First-principles data

* tetragonal intermetallic Ta2Co (space group I4/mcm): DFT (r2SCAN) V/N 15 Å^3/atom [measured: volume = 15.49 Å³/atom (diffraction)]
* CdHg2C3N6 (space group C2/m): PET-OMat-S (machine-learned potential) V/N 14 Å^3/atom
* tetragonal intermetallic Mo3Cr (space group P4/mmm): DFT (PBEsol) V/N 14 Å^3/atom
* Cs3RbNa2As2 (space group P3m1): DFT (r2SCAN) V/N 40 Å^3/atom
* tetragonal ordered Sc2Te0.75S0.25 (space group I4mm): PET-MAD-S 1.6 (machine-learned potential) V/N 25 Å^3/atom
* cubic SrGeF6 (space group Fm-3m): DFT (r2SCAN) V/N 19 Å^3/atom
* tetragonal WMoAgLaO8 (space group I-4): hybrid DFT (HSE06) V/N 14 Å^3/atom
* triclinic MgBe3Cd2Se6 (magnesium beryllium cadmium selenide) (space group P1): SevenNet-l3i5 (machine-learned potential) V/N 23 Å^3/atom
* hexagonal intermetallic LuPdPb (space group P-62m): SevenNet-l3i5 (machine-learned potential) V/N 22 Å^3/atom
* tetragonal ordered Zr0.5Ti1.5NbSb (space group I4mm): DFT (PBEsol) V/N 18 Å^3/atom
* Cs4CrSe4 (space group I-42m): hybrid DFT (HSE06) V/N 42 Å^3/atom
* orthorhombic Ta4InPbC2 (tantalum indium lead carbide) (space group Amm2): SevenNet-l3i5 (machine-learned potential) V/N 16 Å^3/atom
* trigonal HfZrO (hafnium zirconium oxide) (space group P3m1): DFT (r2SCAN) V/N 16 Å^3/atom
* monoclinic Al2Ga3N3As2 (space group Cm): DFT (PBEsol) V/N 15 Å^3/atom
* monoclinic VCsP2S7 (space group C2): PET-OMat-S (machine-learned potential) V/N 28 Å^3/atom [measured: volume = 24.78 Å³/atom (293 K, diffraction)]
* orthorhombic PbCd4Te5 (lead cadmium telluride) (space group Imm2): DFT (r2SCAN) V/N 38 Å^3/atom